AuAg3S2 in No. 155 by LDA => unit cell dimension a 7.419 Å, c 8.240 Å, theoretical density 7.416 g cm⁻³, mean distance to the closest neighbouring atom 2.319 Å, shortest nearest-neighbor distance 2.278 Å [expt.: AuAg3S2 (uytenbogaardtite, R-3c): density 8.3 g/cm³]
NbTaLiNaO6 in No. 146, point defect Pb_Na, 1 in 4 by PBEsol => unit cell dimension a 5.417 Å, c 13.76 Å, average distance from the dopant site to its 6 nearest neighbors 2.557 Å, ΔV_atom/V_atom 2.812 %
europium monotelluride in No. 225 by PBEsol => unit cell dimension a 6.373 Å, theoretical density 7.174 g cm⁻³, mean distance to the closest neighbouring atom 3.186 Å, shortest nearest-neighbor distance 3.186 Å [expt.: a = 6.61 Å, density 6.48 g/cm³]
CuPt-ordered InGaP2 in R3m, Sn substituting for In, 1 in 7 by PBEsol => unit cell dimension a 4.006 Å, c 19.75 Å, average distance from the dopant site to its 4 nearest neighbors 2.521 Å, ΔV_atom/V_atom 0.754 %
ordered Ga0.5Al0.5P in No. 8, point defect Sn_P (site 1 of 6), 16.7% Sn by PBE => unit cell dimension a 20.99 Å, lattice parameter b 3.832 Å, c 6.606 Å, average distance from the dopant site to its 4 nearest neighbors 2.678 Å, ΔV_atom/V_atom 6.125 %
NiFeMn2 in No. 123 by PBEsol => unit cell dimension a 2.833 Å, c 5.595 Å, theoretical density 8.296 g cm⁻³, mean distance to the closest neighbouring atom 2.433 Å, shortest nearest-neighbor distance 2.423 Å
MnNi2TiO6 in R3 by PBEsol => unit cell dimension a 4.905 Å, c 13.51 Å
germanium(IV) selenide in No. 122 by PBE => unit cell dimension a 6.043 Å, c 9.648 Å, theoretical density 4.346 g cm⁻³, mean distance to the closest neighbouring atom 2.402 Å, shortest nearest-neighbor distance 2.402 Å [expt.: a = 5.731, c = 9.691 Å (powder X-ray diffraction); GeSe2 (orthorhombic): density 4.345 g/cm³]
Y2MgGe2 in No. 127, point defect Lu_Y, 1 in 12 by PBE => unit cell dimension a 7.267 Å, c 4.244 Å, average distance from the dopant site to its 15 nearest neighbors 3.363 Å, ΔV_atom/V_atom -0.457 %
tetradymite-type Sb2SeTe2 in No. 166 by PBE+D3(BJ) => unit cell dimension a 4.186 Å, c 29.33 Å, theoretical density 6.464 g cm⁻³, mean distance to the closest neighbouring atom 2.986 Å, average interlayer distance d 9.778 Å [expt.: a = 4.188, c = 29.937 Å (tetradymite type)]
AlSc5N6 in No. 12, point defect Se_N (next to 6 Sc), 1 in 12 by PBE => unit cell dimension a 16.66 Å, lattice parameter b 3.202 Å, c 5.589 Å, average distance from the dopant site to its 6 nearest neighbors 2.467 Å, ΔV_atom/V_atom 6.073 %
wurtzite indium mononitride by r²SCAN => unit cell dimension a 3.551 Å, c 5.728 Å, theoretical density 6.840 g cm⁻³, mean distance to the closest neighbouring atom 2.163 Å, shortest nearest-neighbor distance 2.163 Å [expt.: a = 3.533, c = 5.693 Å (hexagonal), density 6.88 g/cm³ (hexagonal, 298 K)]
dilithium sulfide in No. 71, point defect Cl_S, under +3.6% of biaxial strain in the (110) plane, 1 in 16 by PBE => unit cell dimension a 4.002 Å, lattice parameter b 4.177 Å, c 5.907 Å, average distance from the dopant site to its 8 nearest neighbors 2.721 Å, ΔV_atom/V_atom 0.160 %
ordered Cd0.5Zn0.5S in No. 156 by PBEsol => unit cell dimension a 3.937 Å, c 6.531 Å
NiPtIr2Si4 in No. 6, point defect Sb_Si (site 2 of 4), 1 in 16 by PBE => unit cell dimension a 5.461 Å, lattice parameter b 3.529 Å, c 6.039 Å, average distance from the dopant site to its 8 nearest neighbors 2.682 Å, ΔV_atom/V_atom 2.228 %
Sn2Ge2SSe3 in No. 6 by rev-vdW-DF2 => unit cell dimension a 4.367 Å, lattice parameter b 4.015 Å, c 11.37 Å, theoretical density 5.428 g cm⁻³, mean distance to the closest neighbouring atom 2.606 Å, β (conventional cell) 90.98 °